Calculated properties

Compound  Symmetry  Case  Functional  Remark  Volume per atom [Å³/atom]  observed
tetragonal ScNbO4 (scandium niobate)  P-4m2, #115  -  GGA-PBE  -  10.8  -
tetragonal HfCoGa5  P4/mmm, #123  under biaxial strain of +1% in the (001) plane  optB86b-vdW  -  16.0  -
tetragonal TiNb3Co8  P-4m2, #115  -  MACE-MPA-0 (machine-learned potential)  -  12.7  -
In2Ga2AlN5  Imm2  +2% biaxial strain in the (001) plane  GGA-PBEsol  -  12.9  -
trigonal VCo2Si6  P-3m1, #164  -  GGA-PBEsol  -  13.3  -
tetragonal EuSi2 (europium disilicide)  I4_1/amd, #141  -  CHGNet 0.3.0 (machine-learned potential)  -  20.8  EuSi2 (P6/mmm): volume 21.24 Å³/atom (diffraction)
orthorhombic Ba3HfTi2O9  Amm2, #38  uniaxial strain ∥ [001]: +2.4%  SevenNet-l3i5+D3(BJ) (machine-learned potential)  -  14.0  -
tetragonal AgScSe2  I4_1/amd, #141  uniaxial strain ∥ [110]: -2%  GGA-PBE  -  22.7  -
tetragonal NbP (niobium phosphide)  I4_1md, #109  -  GGA-PBEsol  -  15.5  -
monoclinic Cs2LiCo3F12  C2/m, #12  -  PBE+U  -  15.6  -
tetragonal SmCe  P4/mmm, #123  -  GGA-PBEsol  -  27.1  -
tetragonal PbTiO3  P4mm  -  GGA-PBE  doubtful: it relaxed to a cell whose proportions differ from the given one's by over 8%  14.1  volume 12.67 Å³/atom (158 K, diffraction)
orthorhombic Pb2ZrTiO6 (PZT 50/50)  Pmm2, #25  under biaxial strain of +0.8% in the (001) plane  GGA-PBEsol  -  13.6  -
Ti3Mo3C4Si2  P3m1  -0.8% biaxial strain in the (0001) plane  GGA-PBEsol  -  11.6  -
rhombohedral WCu  R-3m, #166  -  SevenNet-0 (machine-learned potential)  -  14.7  -
tetragonal CuCl2 (copper(II) chloride)  P4/mmm, #123  -  PBE+D3(BJ)  -  25.1  CuCl2 (C2/m): volume 21.92 Å³/atom (diffraction)
trigonal CsW3Cl9  P-3, #147  under biaxial strain of -1.6% in the (0001) plane  PET-MAD-S 1.6 (machine-learned potential)  -  27.4  -
YLuSi2O7  C2  -  MACE-MPA-0 (machine-learned potential)  -  13.1  -
cubic Li2O (lithium oxide)  Fm-3m, #225  under biaxial strain of +3.6% in the (001) plane  rigid-ion Morse (force field)  -  8.5  unstrained Li2O (Fm-3m): volume 8.22 Å³/atom (diffraction)
wurtzite cadmium telluride  -  under biaxial strain of -1% in the (11-20) plane  SevenNet-l3i5+D3(BJ) (machine-learned potential)  -  34.6  unstrained CdTe (F-43m): volume 34.01 Å³/atom (diffraction)
orthorhombic W3Mo  Cmmm, #65  -  EAM (force field)  -  15.8  -
Rb2S  Pnma  -  GGA-PBE  -  37.3  Rb2S (Fm-3m): volume 37.31 Å³/atom (diffraction)
ZrSnS2Se2  C2  -  GGA-PBEsol  doubtful: it relaxed to a cell whose proportions differ from the given one's by over 8%  29.3  -
LaSO  Cmce  -  GGA-PBEsol  -  18.9  volume 19.43 Å³/atom (diffraction)